Task: estimate the Boltzmann equation in r²SCAN result for Ac2S3 [R-3c] (temperature: 300).
Answer: avg. lattice thermal conductivity (LTC) at room temperature with the r2SCAN meta-GGA 3.41 W/(m K), lattice contribution to the thermal conductivity along the least conducting axis at room temperature, calculated by solving the BTE with the r²SCAN functional 3.13 W/(m K), κL anisotropy (max/min) at room temperature from the r²SCAN phonon BTE 1.14, mean relative spectral width of the phonon modes at room temperature from Boltzmann transport theory at the r²SCAN level 2.16 % and ratio of coherence conductivity κc to total lattice thermal conductivity κL at room temperature (BTE with the r2SCAN functional) 3.38 %

Task: estimate the HSE06 result for BaMnO3 [P63cm].
Answer: enthalpy of formation -2.31 eV atom⁻¹

Q: What does r²SCAN, at 300 K with vibrations give for ScAg4 [I4/m]?
A: The phonon-corrected volume V at room temperature from the r2SCAN meta-GGA is 18.03 Å³ per atom.
When ScAg4 (I4/m) is measured, the volume is 17.58 Å³/atom (diffraction).

Q: What does r2SCAN give for Hf5IrBi2 [I4/mcm]?
A: The calculated band gap Eg is 0.00 eV.

Task: estimate the r2SCAN result for Ca3Sc2S5 [R-3m].
Answer: net magnetization 0.00 μ_B/atom

Q: What does isotropic Eliashberg theory in r²SCAN give for Sc3ZnO [Pm-3m] (spin-orbit: if heavy)?
A: The isotropic Eliashberg Tc is 0.0 K.

Task: estimate the r2SCAN result for wurtzite GaN [P63mc] (temperature: 300).
Answer: c-axis κ_lat at room temperature from first-principles Boltzmann transport (r²SCAN) 231.65 W/(m K)
When it is measured, the thermal conductivity is 200 W/(m K) (along c).

Q: What does r2SCAN give for Ni4Ge5Te3 [P-1]?
A: The density is 7.52 g/cm^3, the energy above the lowest-energy combination of other phases is 92 meV per atom, the cohesive energy (E_coh) is 3.84 eV atom⁻¹ and the DOS at the Fermi level is 0.25 per eV per atom.

Q: What does r2SCAN give for Zr5Si3B [P6_3/mcm]?
A: The shear modulus μ is 101 GPa and the Young's modulus is 244 GPa.

Q: What does optB86b-vdW give for ScHf2B2N2 [R-3m]?
A: The mean atomic volume is 10.8 Å³ per atom.

Q: What does r2SCAN give for Na3CaSi8 [P-3m1]?
A: The net magnetization is 0.00 μ_B/atom.

Task: estimate the r²SCAN, from the optical spectrum result for Cu21OTe16 [Pm] (wavelength: 633, thickness: 10).
Answer: ωp,intra 2.21 eV

Task: estimate the r²SCAN+rVV10 result for Ca2Sn2Te3Se [P2_1/m].
Answer: shear modulus μ 29 GPa and Young's modulus 72 GPa

Q: What does r²SCAN+U give for Ag3Cu8AuO6 [C2/m] (temperature: 300)?
A: The lattice thermal conductivity along the c axis at room temperature (BTE, r2SCAN+U) is 1.48 W/(m K).

Q: What does r2SCAN give for a (110) slab of NaSr6Mg23 [Fm-3m]?
A: The surface energy is 0.65 J/m^2.

Task: estimate the TASK result for SrSc2O4 [Cmcm].
Answer: calculated TASK band gap indirectness (E_dir − Eg) 0.08 eV

Q: What does PBEsol give for Cu3Pt6SiB3S14 [P222_1]?
A: The shear modulus μ is 43 GPa and the Young's modulus is 114 GPa.

Task: estimate the Boltzmann equation in r²SCAN+U result for BeAlCrO4 [Pnma] (temperature: 600).
Answer: mean relative phonon linewidth at 600 K (BTE, r2SCAN+U) 1.24 % and proportion of κ_lat due to intermode phonon tunnelling at 600 K (Boltzmann transport, r²SCAN+U) 5.21 %

Task: estimate the PBEsol result for Zr2Nb2In [P4/nmm].
Answer: net magnetization 0.00 μ_B/atom

Task: estimate the AMSET (on r²SCAN's bands) result for SnO [P212121] (wavelength: 580, thickness: 500, diameter: 5, bias: 0, gap: HSE06, bands: semilocal).
Answer: μn (photodiode) 145.1 cm2/V·s and hole drift mobility in the photodiode 100.9 cm2/V·s

Task: estimate the r2SCAN result for CsRbHfWO3(BO3)2 [Pna2_1].
Answer: clamped-ion dielectric permittivity ε(∞) 3.88, frequency of the softest optical mode at the Brillouin-zone center 52 cm-1 and maximum phonon frequency ω_max at Γ (with NAC) 1481 cm-1

Q: What does r2SCAN give for Li2Cu5Be6 [R-3m]?
A: The bulk modulus K is 108 GPa.

Task: estimate the r²SCAN+rVV10 result for a (01-18) slab of PtSn3Se4S4 [P-3m1].
Answer: surface energy 0.49 J/m^2

Q: What does phonons alone in r²SCAN, at 300 K give for Fe5Co5Al6Si4 [I-4] (spin-orbit: if heavy)?
A: The ρph(300 K) from r2SCAN with any SOC correction is 2.48 μΩ-cm and the r2SCAN electron mean free path at room temperature, including any spin-orbit correction is 118.8 nm.

Q: What does r2SCAN give for MnCoNiSi [F-43m]?
A: The shear modulus μ is 97 GPa and the Young's modulus is 249 GPa.

Q: What does time-dependent r²SCAN give for NiCrTiS4 [Imma]?
A: The TDDFT principal electron energy-loss peak position is 22.1 eV.

Task: estimate the r²SCANh, of the electrons alone, at long wavelengths result for Mg2Ti3O8 [C2/m].
Answer: birefringence Δn 0.375 and refractive index 2.073

Task: estimate the r2SCAN result for AgCu2Sc3Se6 [C2/m].
Answer: lattice thermal conductivity along the most conductive direction at room temperature (BTE, r2SCAN) 1.08 W/(m K)

Q: What does r2SCAN give for Si2B3O6N [R32]?
A: The enthalpy of formation is -2.29 eV atom⁻¹.

Task: estimate the r2SCAN result for BaGa2Si4 [Cmc2_1].
Answer: shear modulus μ 60 GPa and Young's modulus 141 GPa

Task: estimate the r2SCAN result for the (011) surface of YThB5 [Pc].
Answer: surface energy 1.83 J/m^2

Q: What does r2SCAN give for EuPdIn2 [Cmcm]?
A: The enthalpy of formation is -0.72 eV atom⁻¹.